Calculated properties

Q: What does PBEsol give for MnCoPt [I4mm] ((100) in-plane biaxial strain of +1.5%, no out-of-plane cell relaxation)?
A: The net moment is 0.00 μB per atom.

Q: What does PET-OMat-S+D3(BJ) (machine-learned potential) give for tetradymite-type Sb₂SeTe₂ [R3̄m] (biaxially strained by +1.5% in the (0001) plane) (remark: without LO-TO splitting)?
A: The top optical phonon is 182 cm⁻¹.
Experimentally, unstrained Sb2SeTe2 (rhombohedral tetradymite-type, R-3m) has a highest zone-centre phonon of 168 cm⁻¹ (300 K, polarised micro-Raman).

Q: What does r2SCAN give for CsCl-type CoFe (+3% [111] uniaxial strain, lateral dimensions fixed)?
A: The net moment is 2.40 μB per atom.
Experimentally, unstrained CoFe (Pm-3m) has a saturation moment per atom of 2.42 μB (ordered alloy).

Q: What does PBEsol give for TiSi₄C₅ [R3m]?
A: The lattice constant a is 3.113 Å, the lattice constant c is 38.72 Å, the density is 3.376 g/cm³ and the mean distance to the nearest neighbour is 1.901 Å.

Q: What does GW (G0W0@PBE) give for BaTeSe [Fmmm] (biaxially strained by +1% in the (010) plane)?
A: The calculated band gap is 1.18 eV.

Q: What does r2SCAN give for Co2Ni3Si10 [I4/mmm] (-4.5% biaxial strain in the (001) plane)?
A: The density of states within about 0.4 eV of the Fermi level is 0.180 states/eV per atom, the energy relative to the unstrained cell is 42.90 meV/atom and the mean in-plane stress, positive in tension is -12.22 GPa.

Q: What does MACE-MPA-0 (machine-learned potential) give for hexagonal BaVSe₃ (biaxially strained by -1.5% in the (0001) plane)?
A: The energy relative to the unstrained cell is 2.856 meV/atom and the mean in-plane stress, positive in tension is -1.260 GPa.

Q: What does PBE+rVV10L give for a two-dimensional structure of VWS₂Se₂ (in the NbWS₂Se₂ lattice)?
A: The calculated band gap is 0.00 eV.

Q: What does SevenNet-0 (machine-learned potential) give for Zr₂Fe₃Ge [P6₃/mmc] (+1% uniaxial strain parallel to [0001])?
A: The volume is 15.0 Å³ per atom.

Q: What does PBEsol give for CoPt₂Ni [Cmmm]?
A: The net moment is 0.86 μB per atom.

Q: What does r2SCAN give for ordered Si₂.₅Ge₀.₅P₄ [Pm]?
A: The volume is 20.5 Å³ per atom.

Q: What does rVV10 give for HfPtSe4 [P2/m] (remark: doubtful: the gap is so narrow that the bands may be crossed or inverted)?
A: The calculated band gap is 0.12 eV.

Q: What does r2SCAN give for Sb₂GaP₂As [P3m1] (remark: doubtful: it relaxed to a cell whose proportions differ from the given one's by over 8%)?
A: The density of states within about 0.2 eV of the Fermi level is 0.148 states/eV per atom.

Q: What does r²SCAN+rVV10 give for CoAg3Cu2Sn6 [P-3m1] (+2% uniaxial strain along [11-20])?
A: The calculated band gap is 0.00 eV.

Task: estimate the r2SCAN result for LiScSe2 [Imma].
Answer: density 4.254 g/cm³, mean distance to the nearest neighbour 2.694 Å, lattice constant a 5.420 Å, lattice constant b 5.427 Å, lattice constant c 11.14 Å and mean distance from the Sc site to its 4 nearest neighbours 2.700 Å

Q: What does HSE06@PBE give for α-gallia?
A: The calculated band gap is 4.51 eV.
In experiments on it, the band gap is 5.1 eV (α, corundum).

Q: What does PBE give for Hf₂ZrC₃ [Cmcm] (biaxially strained by -0.8% in the (001) plane)?
A: The longest distance from C to its first shell of neighbours is 2.344 Å and the strain normal to the (001) plane is 0.324 %.

Task: estimate the GFN1-xTB (tight binding) result for ordered W₀.₇₅Mo₀.₂₅S₁.₇₅Se₀.₂₅ [P3m1] ((0001) in-plane biaxial strain of +2%, no out-of-plane cell relaxation).
Answer: energy relative to the unstrained cell 9.376 meV/atom and mean in-plane stress, positive in tension 4.157 GPa

Task: estimate the PBE result for ordered Na₀.₅Li₀.₅Si [Imm2] (under 6 GPa pressure).
Answer: volume 20.0 Å³ per atom

Q: What does HSE06@PBE give for Mg2ZnO3 [P-3m1] (+2% biaxial strain in the (0001) plane, other dimensions held)?
A: The calculated band gap is 4.97 eV.

Q: What does rSCAN give for a two-dimensional structure of ordered W₀.₅Mo₀.₅Se₂ (isotropic in-plane strain of +3%)?
A: The ionization potential is 5.55 eV.

Q: What does revTPSS give for calcium digermanide [I4/mmm]?
A: The density of states within about 0.2 eV of the Fermi level is 0.426 states/eV per atom, the mean Fermi velocity is 8.680 10⁵ m/s and the energy relative to the R-3m structure is 138.7 meV/atom.

Task: estimate the PBE result for Na2BiSbO6 [R3] (+1% biaxial strain in the (0001) plane).
Answer: volume 14.6 Å³ per atom

Task: estimate the EAM (force field) result for Fe₇Pt [Cmmm].
Answer: bulk modulus 188 GPa